First-principles data

Q: What does DFT (r2SCAN) give for BaMgGe [Pnma, No. 62]?
A: The mean atomic volume is 28.4 A^3/atom.
In experiments on BaMgGe (P4/nmm), the volume is 28.42 Å³/atom (diffraction).